Calculated properties

compound  space group  theory  calculated E_gap [eV]  observed
Ag3AuTe2  I4132  HSE06 hybrid DFT  0.6  band gap 0.58 eV (cubic petzite, powder, 300 K, UV-Vis-NIR diffuse reflectance)